| formula | symmetry | system | experiment | theory | remark | result |
|---|---|---|---|---|---|---|
| Y2Ga2Se | R-3m | - | - | GGA-PBEsol | - | bulk resistivity at room temperature 40.7 μΩ cm |
| MgLuNO | Pmc21 | cell parameters taken from MgLaNO | - | r²SCAN | - | avg. NN distance r_NN 2.167 Å; mean distance between the lutetium site and the 4 closest atoms 2.250 Å |
| BaYPd2Al4 | Amm2 | - | - | GGA-PBEsol | - | bulk resistivity at room temperature 54.8 μΩ cm |
| zircon-type BiVO4 | - | - | volume = 14.63 Å³/atom (diffraction) | GGA-PBEsol | - | mean atomic volume 14.3 Å³/atom |
| TaVPd2Al2 | P-4m2 | - | - | r²SCAN | without LO-TO splitting | highest-frequency Γ mode without LO–TO splitting 325 cm-1 |
| RbCsS | F-43m | - | - | RPA@r2SCAN | doubtful: it includes the strain energy of another functional's geometry | formation energy per atom -1.28 eV/atom |
| KNS3 | R3m | - | - | PET-MAD-S 1.6 (machine-learned potential) | without LO-TO splitting | highest-frequency Γ mode without LO–TO splitting 832 cm-1 |
| hawleyite (CdS) | - | - | volume = 24.81 Å³/atom (diffraction) | r2SCAN+D3(BJ)-ATM | - | mean atomic volume 25.1 Å³/atom |
| In2CuGa3O6 | C2/m | - | - | r²SCAN | - | minimum first-shell distance around O 1.946 Å; longest center-to-vertex distance in the O coordination polyhedron 2.226 Å |
| BeCdGe2P4 | I-4 | - | - | MACE-MPA-0 (machine-learned potential) | without LO-TO splitting | highest-frequency Γ mode without LO–TO splitting 476 cm-1 |
| RuFeP4 | P2/m | - | - | GGA-PBEsol | - | mean atomic volume 13.3 Å³/atom |
| Ni2PdS4 | Cmmm | at 12 GPa | - | MS1 | - | mean atomic volume 14.1 Å³/atom |
| rock-salt TiC | Fm-3m | uniaxially strained by -0.75% along [001] | unstrained TiC (Fm-3m): volume = 10.13 Å³/atom (diffraction) | PET-MAD-S 1.6 (machine-learned potential) | - | mean atomic volume 10.2 Å³/atom |
| Ti2HfZn | I4/mmm | - | - | r²SCAN | - | DOS near E_F (about ±0.2 eV) 0.912 states/eV per atom; ⟨v_F⟩ 2.256 10⁵ m/s; ħω_p (directional average) 2.678 eV; unscreened plasma energy in the basal plane 2.710 eV; free-carrier plasma energy in the c direction 2.612 eV; direction-averaged ρλ 19.64 10⁻¹⁶ Ω m² |
| HfV3P2 | I4mm | - | - | MACE-MPA-0 (machine-learned potential) | without LO-TO splitting | highest-frequency Γ mode without LO–TO splitting 387 cm-1 |
| LuSbI6 | C2 | - | - | MACE-MPA-0+D3(BJ) (machine-learned potential) | - | mean atomic volume 40.6 Å³/atom |
| ordered Zn0.5Hg0.5Se0.25Te0.75 | P3m1 | biaxial ε_∥ = -0.8%, (10-10) plane | - | HSE | - | calculated smallest valence-to-conduction band gap at the same k-point 0.378 eV; E(ε) − E(0) 1.110 meV per atom; average of the two in-plane principal stresses (tension taken as positive) -0.694 GPa |
| Pt7Au | Fm-3m | - | - | GFN1-xTB (tight binding) | - | mean atomic volume 17.3 Å³/atom |
| In3B2As5 | Imm2 | - | - | GGA-PBEsol | - | maximum phonon frequency at Γ (simulation cell) 591.7 cm-1 |
| MgScZr2 | Pmm2 | - | - | r²SCAN | - | lattice parameter along the a axis 3.244 Å; unit-cell edge length b 4.412 Å; c lattice constant 6.542 Å; density 4.465 g/cm^3; avg. NN distance r_NN 3.122 Å |
| Ga7NAs6 | I-4m2 | - | - | GFN1-xTB (tight binding) | - | lowest Γ-point phonon frequency excluding acoustic modes (imaginary reported as negative) 39.74 cm-1 |
| Al3P2As | Imm2 | - | - | mBEEF | - | orientationally averaged effective hole mass (harmonic average) 0.378 mₑ |
| W5Mo | P4/mmm | - | - | PET-MAD-S 1.6 (machine-learned potential) | - | lowest Γ-point phonon frequency excluding acoustic modes (imaginary reported as negative) 83.01 cm-1 |
| TiTaNb2 | F-43m | cell parameters taken from TiTaW2 | - | DFT-LDA | - | DOS near E_F (about ±0.2 eV) 1.598 states/eV per atom; ⟨v_F⟩ 4.584 10⁵ m/s |